DFT results

| crystal | space group | system | theory | calculated Eg [eV] | measured |
|---|---|---|---|---|---|
| SnZnCu2Se4 | I-42m | geometry optimized with r2SCAN | GLLB-SC | 0.24 | SnZnCu2Se4 (tetragonal (kesterite or stannite), I-4): band gap 0.95 eV (300 K, spectroscopic ellipsometry) |